First-principles data

With derived from HSE06, and from the study of doping limits (r2SCAN, against HSE06's band edges), we obtain for Ga2Sn2S5 (Pna21) a doping-limit window width of 1.31 eV.
With r2SCAN+rVV10, we obtain for MoTaThO6 (P21/c, no. 14) a crystallographic density D_x of 8.84 g/cm³, an energy relative to competing phases of 53 meV atom⁻¹ and a cohesive energy E_c of 7.33 eV per atom.
Calculations on AlRe2Li (F-43m, no. 216) with DFT (r2SCAN) yield a B_0 of 218 GPa.
Calculations on NbTiInO5 (Pnma, no. 62) (spin-paired calculation) with DFT (r2SCAN) yield an E_f of -2.7 eV per atom.
Calculations on Na2Ba2O6 (C2/m, no. 12) with DFT (r2SCAN) yield a G-modulus of 33 GPa and an E of 85 GPa.
Calculations on BaPd (Fm-3m) with r2SCAN+rVV10 yield a crystallographic density D_x of 6.25 g/cm³, a cohesive energy E_c of 3.76 eV per atom and a DOS at the Fermi level of 0.026 per eV per atom.
Calculations on Hf2N (I41/amd, no. 141) with DFT (r2SCAN) yield a volume per atom of 16 Å3/atom.
Calculations on Be5CaN4 (I-4, no. 82) with DFT (r2SCAN) yield a G-modulus of 134 GPa and an E of 327 GPa.
With hybrid DFT (HSE06), we obtain for NiZn18S18 (P3m1, no. 156) a calculated energy gap of 1.9 eV.
Calculations on Sr2MgCdAs2Se (R3m) (start: r²SCAN) with GW (G0W0 from r2SCAN) yield a calculated energy gap of 1.9 eV.
Calculations on Tl3K5O(310) surface (Immm, no. 71) with r2SCAN+rVV10 yield a surface energy of 0.3 J m⁻².
With DFT (r2SCAN), we obtain for Hf3NaN4 (P63mc, no. 186) an E_f of -1.7 eV per atom.
With HSE06, as a correction to r2SCAN+rVV10, we obtain for InNHCl(001) surface (Pm, no. 6) a HSE06 ionization potential of 8.18 eV and a HSE06 electron affinity of the most stable surface of 6.88 eV.
With DFT (r2SCAN), we obtain for Zr4SiCN4(01-18) surface (R3m, no. 160) a surface energy of 2.2 J m⁻².
Calculations on NiLu2Sb2 (P-4m2, no. 115) with DFT (r2SCAN) yield a crystallographic density D_x of 9.25 g/cm³, an energy relative to competing phases of 35 meV atom⁻¹, a cohesive energy E_c of 4.70 eV per atom and a DOS at the Fermi level of 0.15 per eV per atom.
Calculations on In17AuSb6S36(111) surface (Pm, no. 6) with DFT (r2SCAN) (remark: perhaps lowered by a distortion) yield a surface energy of 0.3 J m⁻².
With DFT-LDA, we obtain for NiCo2W2TaB3(110) surface (P21/c, no. 14) (spin-paired calculation) a surface energy of 4.0 J m⁻².
With DFT (r2SCAN), we obtain for Ni4FeN(010) surface (Cmmm, no. 65) (remark: on (010), O next to Ni, H to N) a r²SCAN barrier height E_b for dissociative chemisorption of gaseous H2O of 0.67 eV, an E_a(H2O* dissociation, r2SCAN) of 0.86 eV, a transition-state energy E_TS for dissociative adsorption of H2O (r²SCAN) of 0.67 eV and an E_ads(dissociated H2O, adjacent fragments, r2SCAN) of 0.49 eV.
With DFT (r2SCAN), we obtain for Sn5Cu3Pt2Hf2Sc3 (C2, no. 5) a B_0 of 113 GPa.
Calculations on Ca3SiO (R-3, no. 148) with hybrid DFT (HSE06) yield a volume per atom of 23 Å3/atom. In the lab, Ca3SiO (Pnma) shows a volume of 20.98 Å³/atom (diffraction).
Calculations on NbXeF7 (P21/c, no. 14) with DD-RSH-CAM with spin-orbit coupling yield a calculated energy gap of 7.8 eV.
With DFT (r2SCAN), we obtain for Pt2Co (P63mc, no. 186) a volume per atom of 14 Å3/atom.
Calculations on RbKTa2O6 (Fm-3m) with DFT (r2SCAN) yield a volume per atom of 13 Å3/atom.
With DFT (r2SCAN), we obtain for NiMo4Hf9 (P63/mmc, no. 194) an E_f of -0.2 eV per atom.